When Mn₂Si (#139) is calculated with OFR2, the computed band gap is 0.00 eV.
When Mn2FeTaO6 (R3) is calculated with the RPA on the spins' coupling (on r²SCAN+U's orbitals), the lead of parallel spins by the RPA is -59 meV per magnetic atom.
We ran r2SCAN on OSr₃Te₂ (#15) and found that its formation energy is -2.31 eV per atom.
We ran r²SCAN+rVV10 on rhombohedral Bi2Te3 (R-3m) and found that its shear modulus is 18 GPa and its Young's modulus is 45 GPa. Measurements on it find a shear modulus of 18 GPa (polycrystal, 300 K, resonant ultrasound) and a Young's modulus of 32.4 GPa (single crystal, bulk, nanoindentation).
When ZnBeSn2N4 (I-4) is calculated with r2SCAN, the formation energy is -0.24 eV per atom.
We ran HSE06 on langasite-type Ba₃Ga₃O₁₄Si₂Ta and found that its computed least direct gap is 5.74 eV.
When CaLaNi2 (Amm2) is calculated with r2SCAN, the density is 5.51 g/cm³, the energy above competing phases is 40 meV/atom, the cohesive energy is 4.00 eV/atom and the states at Fermi level is 0.71 per eV per atom.
We ran HSE06 on As₂Cd₂O₇ (#227) and found that its magnetic moment is 0.00 μB per atom.
When the H₄MgSr (010) surface (#36) is calculated with r2SCAN, the ionization energy is 5.15 eV.
We ran r2SCAN on Al₈Fe₄Lu (#139) and found that its magnetic moment is 0.52 μB per atom.
We ran r2SCAN on beta-FeSi₂ and found that its density is 5.08 g/cm³, its energy above competing phases is -100 meV/atom and its cohesive energy is 4.95 eV/atom. When it is measured, the density is 4.93 g/cm³ (β, 300 K).
We ran r2SCAN on Cu₂In₂S₅Zn (#8) and found that its bulk modulus is 74 GPa.